1. InPtTl in F-43m, same cell size and shape as PtInAl: PET-OMAD-S (machine-learned potential) (remark: without LO-TO splitting) top zone-centre optical mode 180 cm-1
2. CdS2Sn in Pm, same cell size and shape as SnZnS2: rVV10 (remark: without LO-TO splitting) top zone-centre optical mode 275 cm-1
3. MoS4W in P-6m2, +1% equibiaxial strain in (0001): DFT-LDA (remark: without LO-TO splitting) top zone-centre optical mode 468 cm-1
4. F3Y in Pm-3m: GGA-PBE (remark: doubtful; without LO-TO splitting) top zone-centre optical mode 406 cm-1; vs measured: F3Y (Pnma): highest zone-centre phonon 514 cm⁻¹ (295 K, polarized Raman)
5. As2B4NP in R3m: PET-OMat-S (machine-learned potential) (remark: without LO-TO splitting) top zone-centre optical mode 953 cm-1
6. B2NP in R3m, +2% biaxial strain in the (0001) plane: GGA-PBE (remark: without LO-TO splitting) top zone-centre optical mode 957 cm-1
7. BInSb2 in P-4m2, -1% equibiaxial strain in (001): PET-OMAD-S (machine-learned potential) (remark: without LO-TO splitting) top zone-centre optical mode 496 cm-1
8. Al4As3Sb in P-43m: PW91 (remark: without LO-TO splitting) top zone-centre optical mode 377 cm-1
9. KTlI2 in P-3m1: GGA-PBE (remark: without LO-TO splitting) top zone-centre optical mode 108 cm-1
10. AsBaMg2P in P4mm: GGA-PBE (remark: without LO-TO splitting) top zone-centre optical mode 363 cm-1
11. Ge4PdPt3 in Pm: PET-OMAD-S (machine-learned potential) (remark: without LO-TO splitting) top zone-centre optical mode 245 cm-1
12. HfO2 in P42/nmc, at 9 GPa: PET-OMat-S+D3(BJ) (machine-learned potential) (remark: without LO-TO splitting) top zone-centre optical mode 697 cm-1; vs measured: HfO2 (P21/c) at ambient pressure: highest zone-centre phonon 773 cm⁻¹ (Raman scattering)
13. K2PtBr4 in P4/mmm, +2.4% biaxial strain in the (001) plane: GGA-PBEsol (remark: without LO-TO splitting) top zone-centre optical mode 232 cm-1; vs measured: unstrained K2PtBr4 (P4/mmm): highest zone-centre phonon 232 cm⁻¹ (vibrational spectroscopy)
14. CsCl-type CoGa: r2SCAN meta-GGA (remark: without LO-TO splitting) top zone-centre optical mode 244 cm-1
15. Al4CuRh in P4/mmm: PET-OMat-S (machine-learned potential) (remark: without LO-TO splitting) top zone-centre optical mode 377 cm-1
16. rutile GeO2 in P4_2/mnm, +2% [001] uniaxial strain, lateral dimensions fixed: GGA-PBE (remark: without LO-TO splitting) top zone-centre optical mode 764 cm-1; vs measured: unstrained GeO2 (rutile, P42/mnm): highest zone-centre phonon 870 cm⁻¹ (single crystal, nonpolarized backscattering Raman)
17. CsP2Ti2 in I4/mmm: GGA-PBE (remark: without LO-TO splitting) top zone-centre optical mode 380 cm-1
18. CsF2Na in R-3m: revPBE (remark: without LO-TO splitting) top zone-centre optical mode 253 cm-1
19. GeO3Ti in Amm2: GGA-PBEsol (remark: without LO-TO splitting) top zone-centre optical mode 674 cm-1
20. CdCl2 in R-3m, +0.75% strain applied along the [1-100] axis: PET-OMat-S+D3(BJ) (machine-learned potential) (remark: without LO-TO splitting) top zone-centre optical mode 221 cm-1
21. BO2N, sheet, +1% uniaxial strain in its plane, at right angles to a shortest lattice vector, other dimensions held: GGA-PBEsol (remark: without LO-TO splitting) top zone-centre optical mode 1326 cm-1
22. O3-CoNaO2, at 20 GPa: GGA-PBE (remark: without LO-TO splitting) top zone-centre optical mode 624 cm-1; vs measured: CoNaO2 (R-3m) at ambient pressure: highest zone-centre phonon 586 cm⁻¹ (powder, Raman scattering)
23. Ge3N4 in I-43d: GGA-PBE (remark: without LO-TO splitting) top zone-centre optical mode 811 cm-1; vs measured: Ge3N4 (Fd-3m): highest zone-centre phonon 856 cm⁻¹ (powder, Raman spectroscopy)
24. CdS2Zn in P3m1: AM05 (remark: without LO-TO splitting) top zone-centre optical mode 321 cm-1